Calculated properties

[PBE0] SrAcGaTiO6 (P2_1/m, #11) (remark: without LO-TO splitting): top optical phonon = 806 cm⁻¹
[r2SCAN+U] PbVO3 (P21/m) (remark: without LO-TO splitting): top optical phonon = 903 cm⁻¹ [experiment: PbVO3 (P4mm): highest zone-centre phonon = 874 cm⁻¹ (single crystal, polarized Raman at room temperature)]
[DFT (r2SCAN)] calcite-type aluminium orthoborate (remark: without LO-TO splitting): top optical phonon = 1269 cm⁻¹
[r2SCAN+rVV10] InSi2P (Pmn21) (remark: without LO-TO splitting): top optical phonon = 493 cm⁻¹